LuNi4Sn (F-43m): calculated and measured properties

Volume. Calculations give 13.68 Å³/atom with r2SCAN+rVV10, 14.25 Å³/atom with optB88-vdW, 14.18 Å³/atom with CHGNet 0.3.0 (machine-learned potential), 14.21 Å³/atom with MACE-MPA-0 (machine-learned potential), 14.35 Å³/atom with PBE, 13.85 Å³/atom with r2SCAN, 14.16 Å³/atom with PET-OMat-S (machine-learned potential), 13.93 Å³/atom with HSE06, 13.87 Å³/atom with HSE12s, 13.92 Å³/atom with rMS-RPBEl and 13.64 Å³/atom with PBEsol. Experiment gives 14.18 Å³/atom (diffraction).

Lattice constant a. Calculations give 7.005 Å with PBE, 6.892 Å with PBEsol and 6.927 Å with r2SCAN. Experiment gives 6.981 Å (diffraction).